When Hf2GaC [P63/mmc, hexagonal] is calculated with r²SCAN, the electrical resistivity at 300 K is 19.3 μΩ·cm.
We ran r²SCAN on Sc5CO5 [C2/m, monoclinic] and found that its electrical resistivity at 300 K is 24.1 μΩ·cm.
We ran r²SCAN on La3Pt2 [R-3, rhombohedral] and found that its electrical resistivity at 300 K is 216.0 μΩ·cm.
We ran r²SCAN on PdAu [I41/amd] and found that its electrical resistivity at 300 K is 3.6 μΩ·cm. When PdAu (alloy, Fm-3m) is measured, the resistivity is 23.53 μΩ cm (293 K, recommended value from a critical evaluation of measurements).
We ran r²SCAN on C40 TaGe2 and found that its electrical resistivity at 300 K is 44.4 μΩ·cm. In experiments on it, the resistivity is 35 μΩ cm (CrSi2 type, 298 K).
When K3In4Bi4 [Immm, orthorhombic] is calculated with PBEsol, the electrical resistivity at 300 K is 61.4 μΩ·cm.
We ran r²SCAN on HfTiN [Cmmm] and found that its electrical resistivity at 300 K is 30.9 μΩ·cm.
When Ca2Pd4In3 [Cmce] is calculated with r²SCAN, the electrical resistivity at 300 K is 22.9 μΩ·cm.
We ran r²SCAN on Sc5Ni2Al3 [Cmcm, orthorhombic] and found that its electrical resistivity at 300 K is 83.0 μΩ·cm.
We ran r²SCAN on Ti2Ge [I4/mcm] and found that its electrical resistivity at 300 K is 27.7 μΩ·cm.
We ran r²SCAN on DyPdZn [P-62m, hexagonal] and found that its electrical resistivity at 300 K is 53.8 μΩ·cm.
When Tb3RhGe3 [C2/m, monoclinic] is calculated with r²SCAN, the electrical resistivity at 300 K is 98.3 μΩ·cm.